Simulation summary

monoclinic silicon diselenide in #5
functional: PBEsol
volume: 32 Å³/atom
experiment: SiSe2 (Ibam): volume = 28.28 Å³/atom (diffraction)

monoclinic ordered AlGaS2.5Se0.5 in #5, -1.5% equibiaxial strain in (001)
functional: SevenNet-l3i5 (machine-learned potential)
volume: 18 Å³/atom